Computed values

* hexagonal PtCd₅ [P6̄m2, No. 187]: r²SCAN calculated band gap 0.00 eV
* NaTl2TaO4 [Cm]: GGA-PBEsol (remark: without LO-TO splitting) highest Γ-point phonon frequency 825 cm⁻¹
* rhombohedral Ba₃MoO₆ [R3̄, No. 148]: GGA-PBEsol (remark: without LO-TO splitting) highest Γ-point phonon frequency 721 cm⁻¹
* GaInSe2 [R3m]: GGA-PBEsol V/N 23.3 Å³ per atom
* orthorhombic Ru₂PtAl₃ [Cmmm, No. 65]: GGA-PBEsol density of electronic states g(E) within roughly 0.2 eV on either side of the Fermi level 0.271 states/eV per atom, Hill shear modulus 122.1 GPa, isotropic Young's modulus in the Voigt–Reuss–Hill (VRH) scheme 308.9 GPa, direction-averaged ω_p 5.090 eV, (ρλ)_avg over directions 15.36 10⁻¹⁶ Ω m², Poisson's ratio from the Hill-averaged bulk and shear moduli 0.264
* tetragonal AuAl₄Si [P4/mmm, No. 123]: GGA-PBEsol density of electronic states g(E) within roughly 0.2 eV on either side of the Fermi level 0.278 states/eV per atom, Hill shear modulus 44.61 GPa, isotropic Young's modulus in the Voigt–Reuss–Hill (VRH) scheme 116.2 GPa, second-order elastic constant C11 168.7 GPa, second-order elastic constant C12 51.40 GPa, second-order elastic constant C13 73.26 GPa
* trigonal NbTi₅C₆ [P3̄m1, No. 164]: GGA-PBEsol frequency of the lowest Γ-point optical mode (negative values denote imaginary frequencies) 111.3 cm⁻¹, phonon resistivity ρ_ph perpendicular to c at T = 300 K 25.22 micro-ohm cm, phonon-limited resistivity along the c axis at 300 K 21.81 micro-ohm cm, electron-phonon coupling constant λ 0.438, electron mean free path at 300 K 7.396 nm
* monoclinic Co₂Pt₂Al [C2/m, No. 12]: EAM (force field) bulk modulus K 207 GPa
* rhombohedral Zr₃N₂ [R3̄m, No. 166], on the lattice of Ti3N2: PET-OMat-S (machine-learned potential) frequency of the lowest Γ-point optical mode (negative values denote imaginary frequencies) 154.3 cm⁻¹
* CdTe, +3% uniaxial strain along [001]: PET-OMat-S (machine-learned potential) average lattice thermal conductivity at 300 K 5.747 W m-1 K-1, κ_lat ⊥ c at 300 K 5.665 W m-1 K-1, c-axis component of the lattice thermal conductivity tensor at 300 K 5.912 W m-1 K-1, average lattice thermal conductivity of the isotopically pure crystal at 300 K 5.844 W m-1 K-1 [experimental value: unstrained CdTe (F-43m): thermal conductivity = 7.5 W/(m K) (300 K); unstrained CdTe (zincblende, F-43m): thermal conductivity = 0.06 W/(cm K)]
* monoclinic Ag₂InAlS₂Se₂ [C2, No. 5]: MACE-MPA-0+D3(BJ) (machine-learned potential) V/N 24.2 Å³ per atom
* triclinic GaPOS₃ [P1, No. 1], +1.2% uniaxial strain along [001]: r2SCAN+rVV10 V/N 20.6 Å³ per atom
* rhombohedral Ga₃AlN₂Sb₂ [R3m, No. 160]: HISS density of electronic states g(E) within roughly 0.2 eV on either side of the Fermi level 0.223 states/eV per atom
* tetragonal CdCN₂ [I4̄2d, No. 122], -0.75% biaxial strain in the (100) plane: GGA-PBEsol V/N 16.6 Å³ per atom [experimental value: unstrained CdCN2 (R-3m): volume = 13.10 Å³/atom (diffraction)]
* orthorhombic ZrTiSi₂ [Pmc2₁, No. 26]: MGGAC density of electronic states g(E) within roughly 0.2 eV on either side of the Fermi level 0.266 states/eV per atom
* triclinic H₃BOF₄ [P1̄, No. 2], at 4.5 GPa: HSE06+D3(BJ) frequency of the lowest Γ-point optical mode (negative values denote imaginary frequencies) 97.00 cm⁻¹
* trigonal BaMgAu₂Zn₂ [P3̄m1, No. 164]: MACE-MPA-0 (machine-learned potential) Hill shear modulus 20.82 GPa, isotropic Young's modulus in the Voigt–Reuss–Hill (VRH) scheme 54.64 GPa, second-order elastic constant C11 91.46 GPa, second-order elastic constant C12 47.33 GPa, second-order elastic constant C13 26.19 GPa, second-order elastic constant C33 67.26 GPa
* beta-MnB, -1% biaxial strain in the (100) plane: GGA-PBEsol V/N 8.0 Å³ per atom [experimental value: unstrained MnB (Pnma): volume = 8.59 Å³/atom (300 K, diffraction)]
* orthorhombic BaCuGe₃ [Fmm2, No. 42]: r²SCAN V/N 21.2 Å³ per atom
* rhombohedral KFeF₆ [R3̄m, No. 166]: r²SCAN frequency of the lowest Γ-point optical mode (negative values denote imaginary frequencies) -39.49 cm⁻¹
* orthorhombic RbBeCl₃ [Cmc2₁, No. 36], +2.4% uniaxial strain along [001], other dimensions held: HSE06+BSE refractive index at λ = 589 nm from the Bethe–Salpeter equation 1.744
* Nb3C2 [P4/mbm]: MACE-MPA-0 (machine-learned potential) frequency of the lowest Γ-point optical mode (negative values denote imaginary frequencies) 116.5 cm⁻¹
* tetragonal PbHg₂ZnS₄ [I4̄2m, No. 121], on the lattice of CdHg2ZnS4: HSE mean NN distance 2.406 Å, average of the 4 shortest interatomic distances from the Pb site 2.754 Å
* rhombohedral Cs₂K₂ZnAs₂ [R3̄m, No. 166], on the lattice of Cs2K2ZnSb2: DD-r2SCANH calculated band gap 1.54 eV
* cubic YAlF₆ [Fm3̄m, No. 225], +3% biaxial strain in the (001) plane: r²SCAN frequency of the lowest Γ-point optical mode (negative values denote imaginary frequencies) 62.84 cm⁻¹, average ε_∞ 1.873, mean long-wavelength refractive index 1.369, optical birefringence (extraordinary minus ordinary) -0.003
* monoclinic Sc₃Se₂S₂ [C2/m, No. 12]: SevenNet-l3i5 (machine-learned potential) frequency of the lowest Γ-point optical mode (negative values denote imaginary frequencies) 81.25 cm⁻¹
* orthorhombic Ta₇Mo [Cmmm, No. 65], -2.4% biaxial strain in the (010) plane: GGA-PBEsol density of electronic states g(E) within roughly 0.2 eV on either side of the Fermi level 1.153 states/eV per atom, strain energy 19.49 meV per atom, mean in-plane normal stress in the tension-positive convention -7.705 GPa
* monoclinic KRbAuBr₃I [Pm, No. 6]: HSE density of electronic states g(E) within roughly 0.2 eV on either side of the Fermi level 0.366 states/eV per atom, Hill shear modulus 5.15 GPa, isotropic Young's modulus in the Voigt–Reuss–Hill (VRH) scheme 13.18 GPa, Poisson's ratio from the Hill-averaged bulk and shear moduli 0.279, polycrystalline longitudinal sound velocity 2.008 km s⁻¹, transverse acoustic velocity v_T in polycrystalline form 1.111 km s⁻¹
* tetragonal MgZn₈ [I4/mmm, No. 139]: HSE12s V/N 16.0 Å³ per atom
* trigonal AgCuAl [P3̄m1, No. 164]: r2SCAN-L density of electronic states g(E) within roughly 0.2 eV on either side of the Fermi level 0.224 states/eV per atom
* orthorhombic YMoO₃ [Pnma, No. 62], +2.4% uniaxial strain along [001]: GGA-PBEsol (remark: not the ground state; doubtful) V/N 11.6 Å³ per atom
* MgZnTe2 [P-4m2]: MACE-MPA-0 (machine-learned potential) formation enthalpy -0.69 eV atom⁻¹